DFT results

With GGA-PBE, we obtain for zincblende boron monoarsenide (under +3.38% shear between [001] and [110]) a theoretical smallest direct gap of 2.823 eV. Measurements on unstrained BAs (zinc blende, F-43m) find a smallest direct gap of 4.12 eV (300 K, spectroscopic ellipsometry).
With HSE06+D3(BJ), we obtain for alpha-gallium sesquioxide [R-3c, #167] a theoretical smallest direct gap of 4.807 eV. Measurements on it find a smallest direct gap of 5.32 eV (corundum).
Calculations on Ge2 S1 Sn1 Te2 [Cm, #8] with PW91 yield a theoretical smallest direct gap of 0.597 eV.
With PBEsol+SOC, we obtain for a 2D form of indium gallium sulfide (InGaS2) (-3% in-plane biaxial strain) a theoretical smallest direct gap of 2.266 eV.
With HSE06@PBE, we obtain for Al2 B1 In3 N6 [P3m1, #156] a theoretical smallest direct gap of 1.650 eV.
Calculations on zirconium hafnium oxide (ZrHfO4) [I-4m2, #119] (at the lattice parameters of ZrTiO4) with GGA-PBEsol yield a theoretical smallest direct gap of 4.376 eV.
Calculations on Ba2 F3 H3 Na2 [P-4m2, #115] (under 3 GPa pressure) with HSE06@PBE yield a theoretical smallest direct gap of 4.810 eV.
With HSE06+D3(BJ)-ATM, we obtain for In2GaAlO6 [P-6m2] a theoretical smallest direct gap of 4.108 eV.
Calculations on copper indium aluminum oxide (Cu2InAlO4) [P-3m1, #164] (biaxial ε_∥ = -1.6%, (0001) plane) with HSE03 yield a theoretical smallest direct gap of 3.037 eV.
With GGA-PBE, we obtain for gamma-TaNO a theoretical smallest direct gap of 2.539 eV. Experimentally, TaNO (C2/m) has a smallest direct gap of 2.59 eV (powder, optical).
With PBE0@PBE, we obtain for magnesium cadmium zinc telluride (MgCdZn2Te4) [Cm, #8] (biaxial ε_∥ = +0.75%, (001) plane) a theoretical smallest direct gap of 2.551 eV.
With r²SCAN, we obtain for Sr2PbSnO6 [Fm-3m] a theoretical smallest direct gap of 0.468 eV.